LDA run on BaZnVO4 [I4mm, #107], external pressure of 10 GPa finished: volume change = -8.435 %
MACE-MPA-0 (machine-learned potential) run on GeWO5 [I4mm, #107] (remark: without LO-TO splitting) finished: highest phonon wavenumber at q = 0 (without LO–TO splitting) = 952 1/cm
HSE06@PBE run on KLiNb2O6 [R3] finished: calculated lowest direct bandgap = 4.582 eV
PBEsol run on zinc metasilicate (ZnSiO3) [Imm2, #44], ε_biax = -2% in the (010) plane finished: longest O bond length in the first coordination shell = 2.033 angstrom, lattice strain Δd/d0 of the (010) planes = 1.320 %
r2SCAN run on AlB2-type scandium diboride [P6/mmm, #191], uniaxially strained by -1.5% along [1-100], zero transverse strain finished: lowest q = 0 optical phonon frequency ν_opt (minus sign if imaginary) = 420.7 1/cm
PBEsol run on strontium aluminum niobate (Sr2AlNbO6) [P4/mmm, #123] (remark: doubtful) finished: electron effective mass = 0.40 m₀
r2SCAN run on ZrTaTi2Si4 [Pmmm] finished: volume = 16 Å³ per atom
PBEsol run on Ta4Ti3C7 [Cm, #8], ε_biax = -1% in the (001) plane finished: longest C bond length in the first coordination shell = 2.225 angstrom, lattice strain Δd/d0 of the (001) planes = 0.594 %
PBE+D3(BJ) run on W2TaReS8 [P-6m2], -1% uniaxial strain along [11-20] finished: volume = 18 Å³ per atom
PBE run on RuIr3O8 [R-3, #148] finished: bulk modulus B = 296 GPa
PBE run on Sr2ZrTiO6 [Pmna] (remark: doubtful) finished: electron effective mass = 0.81 m₀
GLLB-SC run on Ge3HfO8 [Immm, #71], uniaxial [010] strain of -0.75% finished: orientationally averaged effective hole mass (harmonic average) = 1.820 m₀
PBEsol run on MoW2 [I4/mmm, #139] finished: N(E) within ~0.2 eV of EF = 0.519 states/eV per atom, Fermi-surface average of vF = 7.257 10⁵ m/s, isotropically averaged Drude plasma energy = 7.866 eV, ωp (basal plane) = 7.882 eV, intraband plasma frequency ωp (E ∥ c) = 7.834 eV, orientation-averaged ρλ product = 7.339 10⁻¹⁶ Ω m²
PBE run on rutile vanadium(IV) oxide [P42/mnm, #136], uniaxial [001] strain of -3.6% finished: N(E) within ~0.2 eV of EF = 0.531 states/eV per atom, spin polarization near the Fermi level = 74.10 %, highest spin magnetic moment among all atomic sites = 0.982 Bohr magnetons, ΔE vs. the undeformed cell = 15.59 meV per atom, uniaxial normal stress (compression negative) = -13.10 GPa
PBEsol run on A15 Nb3Ir finished: volume = 17 Å³ per atom [experiment: volume = 16.89 Å³/atom (diffraction)]
MACE-MPA-0 (machine-learned potential) run on Hf2VTiO8 [C222, #21] finished: volume = 13 Å³ per atom
HSEsol run on VCuI2F [P2/m, #10], at the lattice parameters of VCuBr2F finished: net magnetic moment μ = 0.6 μB per atom
PBEsol run on antifluorite dirubidium sulfide, (001) biaxial strain, ε∥ = -3%, ε⊥ = 0 (remark: without LO-TO splitting) finished: highest phonon wavenumber at q = 0 (without LO–TO splitting) = 179 1/cm
PBEsol run on cubic Laves phase LuFe2, spin-restricted finished: volume = 14 Å³ per atom
SevenNet-0 (machine-learned potential) run on MgCoO2 [P3m1] finished: lowest q = 0 optical phonon frequency ν_opt (minus sign if imaginary) = 116.7 1/cm
PET-OMat-S (machine-learned potential) run on ordered AlP0.25As0.75 [Pmm2, #25] finished: Debye temperature ΘD from the average sound velocity = 411.1 K
PBE run on Zn5In [R32, #155] finished: density ρ = 6.832 g/cc, average nearest-neighbor distance = 2.688 angstrom, unit cell dimension a = 4.634 angstrom, unit cell dimension c = 17.32 angstrom, average of the 6 shortest interatomic distances from the In site = 2.747 angstrom
rev-vdW-DF2 run on GeSb2Se2Te2 [R3m], +1.6% biaxial strain in the (0001) plane finished: ΔE vs. the undeformed cell = 3.365 meV per atom, mean in-plane stress σ∥ (positive = tensile) = 1.174 GPa
LDA run on ordered W0.5Mo0.5O3, freestanding sheet, in-plane εxx = εyy = +1.6% finished: orientationally averaged effective hole mass (harmonic average) = 1.205 m₀
PET-OMat-S (machine-learned potential) run on TiSiC2 [P3m1], -1% biaxial strain in the (0001) plane finished: volume = 12 Å³ per atom
LDA run on ZnCdO2 [P4/mmm], +3.6% biaxial strain in the (100) plane, other dimensions held finished: N(E) within ~0.2 eV of EF = 0.117 states/eV per atom, ΔE vs. the undeformed cell = 33.48 meV per atom, mean in-plane stress σ∥ (positive = tensile) = 12.30 GPa
PBE+U run on alpha-gadolinium metaborate finished: volume = 10 Å³ per atom [experiment: volume = 9.81 Å³/atom (diffraction)]
PBEsol run on YSc2InN4 [I-4m2] (remark: doubtful) finished: relative permittivity εr (electronic contribution, averaged over directions) = 10.67, long-wavelength refractive index n∞ averaged over polarisation directions = 3.267
PBE run on wolframite-type scandium orthotantalate finished: calculated VBM–CBM gap = 4.1 eV
r2SCAN run on TiNb4Ru5 [P4/mmm] finished: unit cell dimension a = 3.061 angstrom, unit cell dimension c = 16.54 angstrom, density ρ = 9.908 g/cc, average nearest-neighbor distance = 2.714 angstrom, distance from titanium to the closest atom in its first coordination shell = 2.645 angstrom, longest Ti bond length in the first coordination shell = 2.645 angstrom
MS2 run on MnZnC2O6 [R-3] finished: highest spin magnetic moment among all atomic sites = 4.453 Bohr magnetons
LDA (VWN) run on CuAgCl2 [P-4m2, #115], external pressure of 1 GPa finished: calculated lowest direct bandgap = 0.262 eV